DFT results

According to r²SCAN+rVV10, BaRh2Sb2 (I4/mmm) has a volume of 24 Å³ per atom.
According to DFT-PBE, tetragonal ZnV₂O₆ (No. 139) has a volume of 28 Å³ per atom. When ZnV2O6 (C2) is measured, the volume is 11.07 Å³/atom (diffraction).
At the r²SCAN+rVV10 level, rhombohedral Rb₄BeP₂ (No. 166) shows a volume of 35 Å³ per atom.
According to hybrid DFT (HSE06), LiBaTeF (P4/nmm) has a volume of 25 Å³ per atom.
At the r²SCAN+rVV10 level, orthorhombic Rb₂CdAu₄Te₄ (No. 21) shows a volume of 33 Å³ per atom.
At the DFT (r2SCAN) level, BeGaAsTe (P1) shows a volume of 23 Å³ per atom.
According to r²SCAN+rVV10, zinc-blende BeS (No. 216) has a volume of 14 Å³ per atom.
According to r²SCAN+U, Ba2VSi2O7Te (Pba2) has a volume of 16 Å³ per atom.
According to DFT (r2SCAN), hexagonal CaZnPb (No. 186) has a volume of 25 Å³ per atom.
At the r²SCAN+rVV10 level, cubic Ce₃Cu₃Sb₄ (No. 220) shows a volume of 23 Å³ per atom.
According to r²SCAN+rVV10, CsTl2Bi3Te6 (P-3m1) has a volume of 37 Å³ per atom.
According to r²SCAN+U+rVV10, trigonal NaMnTiBr₆ (No. 149) has a volume of 28 Å³ per atom.
At the DFT (r2SCAN) level, CaIn2SnSb4 (I-4) shows a volume of 38 Å³ per atom.
At the hybrid DFT (HSE06) level, trigonal TlOs(PO₄)₂ (No. 147) shows a volume of 15 Å³ per atom.
According to r²SCANh, tetragonal Li₃BN₂ (No. 136) has a volume of 9 Å³ per atom. Measurements on it find a volume of 9.45 Å³/atom (diffraction).
At the DFT-PBE level, cubic Ni₃Pt₅Al₈ (No. 221) shows a volume of 14 Å³ per atom.
At the DFT (r2SCAN) level, tetragonal YTiGe (No. 129) shows a volume of 21 Å³ per atom. When it is measured, the volume is 20.85 Å³/atom (diffraction).
At the r²SCAN+D4 level, orthorhombic C₃S₂Cl₄ (No. 63) shows a volume of 23 Å³ per atom.
At the DFT (r2SCAN) level, orthorhombic KZnN (No. 63) shows a volume of 24 Å³ per atom.
According to DFT (r2SCAN), orthorhombic Cs₂Zn₃Se₄ (No. 72) has a volume of 29 Å³ per atom.
At the DFT-PBE level, monoclinic Ta₄IrB₄ (No. 12) shows a volume of 12 Å³ per atom.
At the r²SCAN+U level, KMnSn3O8 (Cm) shows a volume of 13 Å³ per atom.
According to DFT (r2SCAN), triclinic Na₃BaMnO₅ (No. 1) has a volume of 14 Å³ per atom.
According to r²SCAN+rVV10, RaCu2ThSe4 (C2/m) has a volume of 27 Å³ per atom.
According to DFT (r2SCAN), hexagonal Mg₂Au₄ZnPb (No. 194) has a volume of 19 Å³ per atom.
According to r²SCAN+rVV10, rhombohedral VReCl₆ (No. 146) has a volume of 22 Å³ per atom.
At the DFT (r2SCAN) level, monoclinic AcAsOSe₂ (No. 11) shows a volume of 25 Å³ per atom.
At the DFT (r2SCAN) level, monoclinic ordered Rb₀.₅Na₀.₅BeF₃ (No. 4) shows a volume of 15 Å³ per atom.
According to DFT-PBE, hexagonal HfO₂ (No. 194) has a volume of 11 Å³ per atom. Experimentally, HfO2 (P21/c) has a volume of 11.53 Å³/atom (diffraction).
At the DFT (r2SCAN) level, tetragonal YIr₂Si₂ (No. 129) shows a volume of 17 Å³ per atom. In the lab, it shows a volume of 16.12 Å³/atom (293 K, diffraction).
According to r²SCAN+rVV10, tetragonal HgGaBS₄ (No. 82) has a volume of 19 Å³ per atom.
According to DFT (r2SCAN), hexagonal Gd₂NiAs₂ (No. 194) has a volume of 21 Å³ per atom.